| formula | symmetry | system | theory | calculated band-gap energy [eV] | expt. |
|---|---|---|---|---|---|
| orthorhombic ordered Zr$_{0.5}$Ti$_{0.5}$O$_{2}$ | Cmmm | ε$_{biax}$ = +3.6% in the (001) plane | HSE | 3.60 | unstrained Zr0.5Ti0.5O2 (alloy, Pbcn): band gap 3.65 eV (diffuse reflectance at room temperature) |